Simulation summary

| Formula | Symmetry | Case | Functional | Result | measured |
|---|---|---|---|---|---|
| tetragonal Hf$_{2}$Pb$_{3}$O$_{7}$ | I4/mmm, no. 139 | under 1.5 GPa | MACE-MPA-0+D3(BJ) (machine-learned potential) | volume 14.8 Å³/atom | - |
| trigonal Al$_{2}$InP$_{3}$ | P3m1, no. 156 | - | HSE06@PBE | calculated minimum direct energy gap 2.534 eV | - |
| In2GaN2As | Imm2 | - | MACE-MPA-0 (machine-learned potential) | Debye temperature derived from elastic moduli 295.8 K | - |
| cubic Zn$_{4}$SeS$_{3}$ | P-43m, no. 215 | - | PET-OMat-S (machine-learned potential) | volume 21.0 Å³/atom | - |
| hafnium nitride bromide (HfNBr) | - | nanosheet, +3% equibiaxial in-plane strain | PBE0@PBE | ionization potential 7.34 eV | - |
| monoclinic AlScGa$_{4}$N$_{6}$ | Cm, no. 8 | uniaxial strain ∥ [001]: -3.6%, transverse dimensions constant | DFT (r2SCAN) | CBM effective mass 0.24 m_e | - |
| P-aurous bromide | - | - | HSE06@PBE | calculated minimum direct energy gap 2.372 eV | - |
| B20 RhSi | P213 | - | DFT (r2SCAN) | volume 12.9 Å³/atom | RhSi (P21/c): volume = 13.04 Å³/atom (diffraction) |